Simulation summary

Within B3LYP, TiSiN2O (Cc) is found to have a calculated smallest direct gap of 4.127 eV. Within GGA-PBEsol, PbSi4C5 (P3m1) (remark: doubtful: the gap is so narrow that the bands may be crossed or inverted) is found to have a calculated smallest direct gap of 0.944 eV. Within HSE06@PBE, β-AlAgO2 (+2.4% biaxial strain in the (010) plane) is found to have a calculated smallest direct gap of 2.491 eV. A sheet of CdSnO2 was studied in DFT-LDA, where its calculated smallest direct gap equals 1.503 eV. Within GW (G0W0@PBE), ScNbO4 (scandium niobium oxide) (P-4m2) (at 20 GPa) is found to have a calculated smallest direct gap of 3.434 eV. In experiments on ScNbO4 (monoclinic wolframite-type, P2/c) at ambient pressure, the band gap is 4.8 eV (powder, UV-vis diffuse reflectance). Within HSE06@PBE, ilmenite-type LiAsO3 (R-3) (+0.8% biaxial strain in the (0001) plane) is found to have a calculated smallest direct gap of 5.444 eV. Within rev-vdW-DF2, WPb3O5BrCl (Cmcm) is found to have a calculated smallest direct gap of 2.563 eV. MgAgAs-type SnAuSc (+3% uniaxial strain along [001], other dimensions held) was studied in GW (G0W0@PBE) (remark: doubtful: the gap is so narrow that the bands may be crossed or inverted), where its calculated smallest direct gap equals 1.060 eV. ordered Sn0.25Si0.75 (Fmm2) was studied in B3LYP, where its calculated smallest direct gap equals 1.446 eV. AgNbO3 (silver niobium oxide) (Cmcm) (+0.5% uniaxial strain along [001]) was studied in GGA-PBEsol, where its calculated smallest direct gap equals 0.862 eV. Experimentally, AgNbO3 (Pbcm) has an optical gap of 2.8 eV (roughly, at an unstated temperature, by optical absorption, on a polycrystal). HgCl (mercury chloride) (I4/mmm) was studied in GW (G0W0@PBE), where its calculated smallest direct gap equals 4.369 eV. ilmenite SnMgO3 (at 2.5 GPa) was studied in GGA-PBEsol, where its calculated smallest direct gap equals 2.992 eV. Within GLLB-SC, β-SrCN2 is found to have a calculated smallest direct gap of 7.233 eV. CdPbO2 (cadmium lead oxide) (P4mm) (on the lattice of MgPbO2) was studied in rev-vdW-DF2 (remark: doubtful: the gap is so narrow that the bands may be crossed or inverted), where its calculated smallest direct gap equals 0.764 eV. Within GGA-PBEsol, Al2AsPO8 (I-4) (+1.2% biaxial strain in the (001) plane) is found to have a calculated smallest direct gap of 4.632 eV. Within PBE0@PBE, HfSSe (P3m1) is found to have a calculated smallest direct gap of 3.213 eV. Within DFT-LDA, AlBN2 (R3m) is found to have a calculated smallest direct gap of 3.946 eV. Al2PCl (P-6m2) was studied in rev-vdW-DF2, where its calculated smallest direct gap equals 1.109 eV. Mg2Zn5O7 (magnesium zinc oxide) (R3m) (at 8 GPa) was studied in mBJ, where its calculated smallest direct gap equals 2.810 eV. InGaZnO4 (indium gallium zinc oxide) (R3m) was studied in HSEsol, where its calculated smallest direct gap equals 2.883 eV. Experiment gives InGaZnO4 (R-3m) a band gap of 3.5 eV (single crystal). Within WC, hexagonal GaP is found to have a calculated smallest direct gap of 1.175 eV. In experiments on GaP (wurtzite, P63mc), the band gap is 2.13 eV (nanostructure, 4 K). LaYAl2O6 (lanthanum yttrium aluminum oxide) (R32) (-0.5% biaxial strain in the (0001) plane) was studied in GGA-PBE, where its calculated smallest direct gap equals 4.617 eV. 8H-ZnS was studied in PBE0@PBE, where its calculated smallest direct gap equals 4.175 eV. Measurements on it find a band gap of 3.83 eV (8H). Within rSCAN, AuBr (P42/ncm) is found to have a calculated smallest direct gap of 1.719 eV. YLaO2F2 (R3m) was studied in HSE06 hybrid DFT, where its calculated smallest direct gap equals 6.185 eV. Within r2SCAN0, GeTi2O6 (C2) is found to have a calculated smallest direct gap of 6.614 eV. tetragonal HfO2 was studied in vdW-DF2, where its calculated smallest direct gap equals 4.563 eV. In the lab, HfO2 (phase not stated) shows a smallest direct gap of 5.9 eV. Cd2SSe (R3m) (at 3 GPa) was studied in HSE06@PBE, where its calculated smallest direct gap equals 1.518 eV. La2LuAlO6 (lanthanum lutetium aluminum oxide) (P4/mmm) was studied in GGA-PBEsol, where its calculated smallest direct gap equals 1.155 eV. Within HSE06 hybrid DFT, Ba3ZrTi2O9 (barium zirconium titanium oxide) (Pmm2) (at 3 GPa) is found to have a calculated smallest direct gap of 3.964 eV. Within HSE06 hybrid DFT, Na3As-type Na3Sb (-1.5% biaxial strain in the (0001) plane) is found to have a calculated smallest direct gap of 1.096 eV. In the lab, Na3Sb (hexagonal, Na3As type, P63/mmc) shows a band gap of 1.1 eV (n-type). K4P3Br3 (Cm) was studied in GGA-PBE, where its calculated smallest direct gap equals 1.897 eV.